Task: estimate the PBE0 result for TiSi7C8 (space group P3m1).
Answer: computed band gap 2.23 eV

Task: estimate the GFN1-xTB (tight binding) result for Ti₄CN₃ (space group Pm3̄m).
Answer: cell volume per atom 9.4 Å3/atom

Task: estimate the GGA-PBEsol result for Ni₂Al₅ (space group I4/mmm) (under uniaxial strain of +2.4% in the [110] direction) (remark: doubtful).
Answer: energy relative to the unstrained structure 3.430 meV per atom

Q: What does B3LYP give for Ag₂VNbO₆ (space group Fm3̄m) (constrained to the Na₂VNbO₆ lattice)?
A: The computed band gap is 1.83 eV.

Task: estimate the DFT-LDA result for HfZrS₂Se₂ (space group Cm) (under uniaxial strain of +2.25% in the [001] direction, other dimensions fixed).
Answer: computed band gap 0.38 eV

Q: What does rSCAN give for Ca2RuO4 (space group Cmce)?
A: The magnetization M is 0.29 μB/atom.

Q: What does GGA-PBEsol give for double perovskite Rb₂NaInF₆?
A: The cell volume per atom is 16.4 Å3/atom.

Task: estimate the DFT-LDA result for NbTi₂Se₆ (space group C2/m).
Answer: cell volume per atom 20.2 Å3/atom

Task: estimate the PET-MAD-S 1.6+D3(BJ) (machine-learned potential) result for CaH₂ (space group Fm3̄m) (under an applied pressure of 16 GPa).
Answer: cell volume per atom 10.1 Å3/atom
Experimentally, CaH2 (Pnma) at ambient pressure has a volume of 11.98 Å³/atom (diffraction).

Task: estimate the r²SCAN result for SiTi (space group Fm-3m).
Answer: DOS at the Fermi level 0.219 states/eV per atom and Fermi velocity averaged over the Fermi surface 3.521 10⁵ m/s

Q: What does GGA-PBE give for Ge5C3 (space group Pmm2) (remark: doubtful: it includes the strain energy of another functional's geometry)?
A: The E_form is 0.53 eV atom⁻¹.

Q: What does DFT-LDA give for Mg₃Cd₂ZnSe₆ (space group P1) (Cm ordered phase, 50% dissimilar pairs)?
A: The computed band gap is 1.30 eV.

Q: What does GGA-PBEsol give for Cs₆CoZnCl₁₀ (space group I4̄2m) (under uniaxial strain of -2.4% in the [110] direction)?
A: The magnetization M is 0.17 μB/atom.

Q: What does GGA-PBE give for SrCaTiO₄ (space group I4mm)?
A: The density is 4.260 g/cc, the average distance from each atom to its closest neighbor is 2.081 Å, the cell length a is 3.890 Å, the c lattice constant is 12.34 Å and the average distance from the Ti site to its 6 nearest neighbors is 1.964 Å.

Task: estimate the PBE+U result for TlMnO₂F₂ (space group C2/c).
Answer: cell volume per atom 15.2 Å3/atom

Q: What does GGA-PBEsol give for HfTa3Nb2N6 (space group P3m1) (on the lattice of HfZr3Nb2N6)?
A: The density of states within about 0.4 eV of the Fermi energy is 0.423 states/eV per atom.